Ge3C in P21/m; PBE; atomic volume: 18.0 Å³/atom
HfSiO4 in P4/mmm; PBEsol; atomic volume: 9.3 Å³/atom [experimental value: HfSiO4 (I41/amd): volume = 10.73 Å³/atom (diffraction)]